Computed values

| formula | space group | functional | remark | highest optical phonon frequency at Γ [cm^-1] | measured |
|---|---|---|---|---|---|
| LiH2N | Pccn | PBE+D3(BJ) | without LO-TO splitting | 3358 | LiH2N (I-4): highest zone-centre phonon = 3310 cm⁻¹ (powder, FT-IR transmission) |